Compound & Symmetry & System & Functional & Remark & Result & experiment \\
\hline
(101) tetragonal GeMg$_4$Si surface & P4/mmm, no. 123 & 7.2 Å film & HSE03 & - & ionization energy 3.49 eV & - \\
rhombohedral Bi$_2$GeTe$_4$ & R$\bar{3}$m, no. 166 & - & PET-MAD-S 1.6 (machine-learned potential) & doubtful: it includes the strain energy of another functional's geometry & enthalpy of formation -0.21 eV/atom & formation enthalpy = -149.8 kJ/mol (298 K, EMF) \\
cubic lanthanum aluminate & - & - & HSE06@PBE & - & calculated band-gap energy 5.18 eV & LaAlO3 (R-3c): band gap = 5.6 eV (single crystal, optical measurement) \\
monoclinic GeMg$_2$N$_4$Sn & Pc, no. 7 & - & optB88-vdW & - & conduction-band effective mass 0.21 mₑ & - \\
(11$\bar{2}$0) trigonal MgO$_2$Zn surface & P3m1, no. 156 & 6.6 Å film & PBE & - & conduction band minimum below the vacuum level 3.67 eV & - \\
PbSe & - & (110) film, about 9 Å thick & HSE06@PBE & - & conduction band minimum below the vacuum level 3.50 eV & - \\
tetragonal silver gallium telluride (AgGaTe$_2$) & I$\bar{4}$2d, no. 122 & - & WC & - & enthalpy of formation -0.16 eV/atom & formation enthalpy = -140.2 kJ/mol \\
monoclinic As$_2$Fe$_2$H$_2$O$_{10}$Pb & C2/m, no. 12 & platinum-on-iron substitution, 16.7% Pt & PBE & not the ground state & lattice parameter a 9.284 Å; cell length b 6.312 Å; unit-cell parameter c 7.746 Å; mean dopant-site bond length (CN = 6) 2.034 Å; change in average atomic volume 0.797 % & - \\
trigonal AlGa$_5$N$_4$P$_2$ & P3m1, no. 156 & oxygen-on-nitrogen substitution (site 4 of 4), 25% O & PBE & - & lattice parameter a 3.475 Å; unit-cell parameter c 17.00 Å; mean dopant-site bond length (CN = 4) 2.080 Å; change in average atomic volume 3.422 % & - \\
MoTe4Br & P-1 & sheet, 2 layers & PBE+D3(BJ) & - & cleavage energy E$_{cl}$ 0.43 J m-2 & - \\
Na2TiO3 & C2/c & - & r²SCAN+D3(BJ) & - & calculated band-gap energy 3.79 eV & - \\
(100) tetragonal CoIrNiSi$_6$ surface & I4mm, no. 107 & 7.7 Å film & SevenNet-l3i5 (machine-learned potential) & - & surface energy γ 1.31 J m-2 & - \\